ordered Ge0.75Si0.25O2 in C2, In at the Ge position (site 2 of 2), site fraction 1/6 by LDA → calculated widest gap near the Fermi level 3.220 eV, calculated gap between filled and empty levels 0.000 eV
alpha-GeSe, nanosheet, 3 ML by SCAN → ionization energy 4.72 eV; vs observed: GeSe (orthorhombic (GeS-type, Pnma)): ionisation energy = 5.47 eV (photoemission)